1. In₂N₄ScY in Cm, -2% biaxial strain parallel to (100): PBE volume 13 Å³/atom
2. Co₂Fe₃Ni in P4/mmm, -1% biaxial strain parallel to (100): PBE volume 12 Å³/atom
3. Si3C2Ge in Cm, at 3 GPa: GFN1-xTB (tight binding) volume 14 Å³/atom
4. Ga2NP in P3m1, -4.5% biaxial strain in the (0001) plane: PBE+D4 volume 15 Å³/atom
5. GeO₈SiZn₄ in I4̄: rigid-ion Morse (force field) volume 12 Å³/atom
6. CuPt-ordered Ga2PAs in R3m: PBE volume 23 Å³/atom
7. BiBrMo in P6̄m2: LDA volume 23 Å³/atom
8. AlN in P-6m2: PBE+D3 volume 9 Å³/atom; vs experiment: AlN (P63mc): volume 10.43 Å³/atom (diffraction)